{"formula": "CaSn2S3", "sg": "I4/mmm", "xc": "hybrid DFT (HSE06)", "theoretical smallest direct gap [eV]": 0.605}
{"formula": "VIr", "sg": "Pm-3m", "xc": "SCAN", "net moment [μB per atom]": 0.9}
{"formula": "MgMnSi", "sg": "P4/nmm", "xc": "rVV10", "remark": "not the ground state", "energy of formation [eV per atom]": -0.2}
{"formula": "Na2CaHfTe4", "sg": "P2/m", "xc": "PET-OMAD-S (machine-learned potential)", "shear modulus (Hill average) [GPa]": 17.78, "Young's modulus (Hill average) [GPa]": 44.40, "Poisson's ratio (Hill average)": 0.248, "longitudinal speed of sound in a polycrystal [km/s]": 3.126, "transverse speed of sound in a polycrystal [km/s]": 1.809, "elastic Debye temperature [K]": 193.2}
{"formula": "LaPtSb", "sg": "P63/mmc", "xc": "SevenNet-0 (machine-learned potential)", "energy of formation [eV per atom]": -1.2}
{"formula": "BiTe2", "sg": "C2/m", "xc": "HISS+SOC", "theoretical smallest direct gap [eV]": 0.377}
{"formula": "Co2NiCu3Sn6", "sg": "R-3", "xc": "DFT-PBEsol", "longitudinal speed of sound in a polycrystal [km/s]": 4.559, "transverse speed of sound in a polycrystal [km/s]": 2.386, "elastic Debye temperature [K]": 307.1}
{"formula": "Hf2LiGa", "sg": "Fm-3m", "case": "on the lattice of Hf2CuGa", "xc": "DFT (r2SCAN)", "resistivity at 300 K [μΩ cm]": 26}
{"formula": "Nb6TeSe", "sg": "Pm-3", "xc": "DFT (r2SCAN)", "theoretical band gap [eV]": 0.0}
{"formula": "NaYAs2O7", "sg": "C2", "xc": "WC", "energy of formation [eV per atom]": -2.0}
{"formula": "dehydroxylated pyrophyllite (Al2Si4O11)", "measured": "volume = 13.02 Å³/atom (diffraction)", "xc": "HSE06+D3(BJ)", "volume [Å³ per atom]": 13}
{"formula": "MoO2I2", "sg": "C2/c", "case": "at 4 GPa", "xc": "rVV10", "remark": "without LO-TO splitting", "top optical phonon [cm⁻¹]": 817}
{"formula": "HfTa2Mo", "sg": "P4/mmm", "xc": "DFT-PBEsol", "remark": "without LO-TO splitting", "top optical phonon [cm⁻¹]": 206}
{"formula": "MoSSe", "sg": "Cm", "case": "+2.25% biaxial strain parallel to (100)", "xc": "r2SCAN+D3(BJ)", "longest distance from Se to its first shell of neighbours [Å]": 2.547, "strain normal to the (100) plane [%]": -1.270}
{"formula": "MgAl2GeN4", "sg": "I-42m", "xc": "DFT-PBEsol", "energy of formation [eV per atom]": -1.1}
{"formula": "SrCu2SiS4", "sg": "I-42m", "case": "+3.6% biaxial strain parallel to (001)", "xc": "DFT (r2SCAN)", "static permittivity": 11}